Simulation summary

At the WC level, Pd (space group Fm-3m) shows an atomic volume of 14.7 Å3/atom. As measured, Pd (Fm-3m) has a volume of 14.75 Å³/atom (diffraction).